1. Na2ScMoO4 [P2/m]: r2SCAN+U energy above the convex hull 0.0 meV atom⁻¹, volumetric mass density 4.47 g/cm³
2. Ba2ZnUTe5 [Cmc21]: r2SCAN+rVV10 atomic volume 35.2 Å³/atom
3. TaNiRhCu [I-4m2]: r2SCAN mean imaginary dielectric constant ε₂ due to interband transitions at wavelengths of 800 to 2500 nm 21
4. dicalcium stannate [Cmce]: r2SCAN atomic volume 13.6 Å³/atom [measured: Ca2SnO4 (Pbam): volume = 13.02 Å³/atom (diffraction)]
5. CaIrSi2 [Cmcm]: r2SCAN ρλ figure of merit along the worst transport axis 23.8 ×10⁻¹⁶ Ω m²
6. Tl4PoSe4 [C2/m]: r2SCAN+rVV10 shifted to the HSE06 gap computed absorption onset relative to the band gap 0.88 eV, optical absorption edge at 10 μm⁻¹ (direct transitions only) 1.64 eV, direct absorption coefficient at 589 nm 30 per μm, limiting efficiency of a 0.5-micrometre-thick solar cell based on the direct absorption spectrum 4.3 %
7. PrPm2In3Te6 [C2/m]: HSE06 (remark: 4f levels left out) computed smallest direct gap 1.14 eV
8. Ca3Ag4Al7 [C2/m]: r2SCAN ε_2^inter(0.5 eV) 69, ε_2^inter(0.75 eV) 62, ε_2^inter(1 eV) 47, ε_2^inter(1.25 eV) 38, ε_2^inter(1.5 eV) 32, ε_2^inter(2 eV) 22
9. LaSe2F [C2/m]: r2SCAN rate of change of the band gap with pressure -70.4 meV/GPa, computed derivative of the band gap with respect to ln V 3.49 eV, computed direct band gap deformation potential ∂E_g,dir/∂ln V 3.04 eV, bulk modulus (K) 49.6 GPa
10. Y4BCl5 [C2/m]: r2SCAN+rVV10 atomic volume 24.1 Å³/atom
11. Rb2AmCl5 [Pnma]: r2SCAN+rVV10 d_NN(Am–Cl) 2.72 angstrom, d_NN(Rb–Cl) 3.23 angstrom
12. FeCo3Ga2 [P-3m1]: r2SCAN d_NN(Co–Ga) 2.42 angstrom, d_NN(Fe–Co) 2.46 angstrom